Computed values

## cubic strontium chloride, started as fluorite
GW (G0W0 from LDA) results
calculated E_gap: 7.72 eV
measured: band gap 7.5 eV

## ordered Ta0.5Nb0.5P4 [P4/mmm]
LDA results
calculated E_gap: 0.00 eV

## copper tantalum sulfide CuTaS3 [Pnma], -0.75% uniaxial strain along [001]
optB88-vdW results
calculated E_gap: 0.41 eV
measured: unstrained CuTaS3 (Pnma): band gap 1.24 eV (photoluminescence)

## Na2AgSbO4 [P-6m2]
PBE+D4 results
calculated E_gap: 0.00 eV